crystal & space group & method & result & measured \\
\hline
LaYSc2O6 & Pmc21 & PBE & calculated least direct gap 4.16 eV & - \\
CuCsF$_{3}$ & I4/mcm & HSE06 & calculated least direct gap 4.94 eV; density 4.91 g/cm³ & - \\
CdK$_{2}$O$_{2}$ & I4/mmm & HSE06 & calculated least direct gap 3.13 eV & - \\
TcVKO$_{5}$ & P2$_{1}$/m & r2SCAN+U & calculated least direct gap 0.96 eV & - \\
BaTiS3 & C2221 & HSE06 & calculated least direct gap 0.58 eV; density 4.03 g/cm³ & BaTiS3 (quasi-1D hexagonal, P63cm): band gap 0.35 eV (polarised infrared transmission) \\
LuCsSiS$_{4}$ & P2$_{1}$ & HSEsol & calculated least direct gap 4.01 eV; density 4.28 g/cm³; energy above competing phases -32 meV/atom & - \\
NbCrO$_{4}$ & Imma & HSE06 & calculated least direct gap 3.07 eV; density 5.46 g/cm³ & NbCrO4 (alloy, P42/mnm): band gap 2.39 eV (UV-vis diffuse reflectance) \\
PH$_{4}$Br & P4/nmm & HSE06 & calculated least direct gap 5.43 eV & - \\
AgKCO$_{3}$ & Ibca & r2SCANh & calculated least direct gap 3.57 eV; density 3.99 g/cm³; energy above competing phases -37 meV/atom & AgKCO3 (phase not stated): density 3.769 g/cm³ \\
Ac$_{2}$Ba$_{3}$Sb$_{2}$Se$_{3}$ & R3m & HSE06 & calculated least direct gap 0.87 eV & - \\
RhMg$_{2}$H$_{5}$ & I4mm & HSE06 & calculated least direct gap 2.70 eV & - \\
NbLiCl$_{3}$ & R3c & r2SCAN & calculated least direct gap 1.94 eV & - \\
HfZnTeO$_{6}$ & P4$_{2}$nm & r2SCANh & calculated least direct gap 4.17 eV; density 7.45 g/cm³ & - \\
Ra$_{2}$SiO$_{4}$ & P$\bar{3}$m1 & HSE06 & calculated least direct gap 4.76 eV & - \\
BaZnC$_{2}$O$_{6}$ & R$\bar{3}$c & r2SCANh & calculated least direct gap 5.65 eV; density 4.34 g/cm³; energy above competing phases 22 meV/atom & - \\
trigonal Cs3Sb2Br9 & P-3m1 & PBE & calculated least direct gap 2.01 eV & optical gap 2.3 eV (powder) \\
NbTaNaKO$_{6}$ & R$\bar{3}$ & HSE06 & calculated least direct gap 5.87 eV & - \\
TaI$_{4}$Br & Pmmn & HSE06 & calculated least direct gap 2.35 eV & - \\
CuAcCl$_{4}$ & I4$_{1}$/a & HSE06 & calculated least direct gap 4.58 eV & - \\
BiRbO$_{2}$ & C2/c & HSE06 & calculated least direct gap 3.18 eV; density 6.14 g/cm³ & - \\
NaAgS & Cmcm & HSEsol & calculated least direct gap 3.17 eV; density 4.36 g/cm³ & - \\
PdCuCsF$_{6}$ & C2/c & r2SCAN & calculated least direct gap 0.75 eV & - \\
TlYS2 & R-3m & r2SCANh & calculated least direct gap 3.49 eV; calculated band gap with spin-orbit coupling 2.08 eV; density 5.66 g/cm³; energy above competing phases -33 meV/atom & - \\
potassium metatitanate & #36 & PBE & calculated least direct gap 3.93 eV & - \\
ScSeI & P3m1 & r2SCAN+rVV10 & calculated least direct gap 2.56 eV & - \\
trigonal LiKSO$_{4}$ & - & r2SCAN & calculated least direct gap 6.11 eV & - \\
Li$_{2}$Si$_{2}$Se$_{5}$ & P2$_{1}$ & HSE06 & calculated least direct gap 3.25 eV & - \\
CrLaOS & P4/nmm & HSE06 & calculated least direct gap 1.78 eV & - \\
Be(NH2)Br & P2221 & HSE06 & calculated least direct gap 6.14 eV & - \\
rhombohedral AsI3 & R-3 & HSE06 & calculated least direct gap 2.94 eV & - \\
TlBr3 & I4132 & r2SCAN & calculated least direct gap 2.17 eV & - \\
RbAl(SO4)2 & P-3m1 & r2SCAN0 & calculated least direct gap 8.91 eV; density 2.97 g/cm³; energy above competing phases 31 meV/atom & - \\